First-principles data

Compound & Symmetry & Theory & Atomic volume [Å^3/atom] & experimental value \\
\hline
PdSi2 & Fm-3m & OFR2 & 15.9 & - \\
Na2ZnSnCl6 & R3 & WC & 24.4 & - \\
copper gallium chloride (CuGaCl4) & P-1 & rev-vdW-DF2 & 23.9 & CuGaCl4 (P-42c): volume 24.90 Å³/atom (288 K, diffraction) \\
ordered Mg0.5Hg0.5Te & Aem2 & DFT (PBEsol) & 33.9 & - \\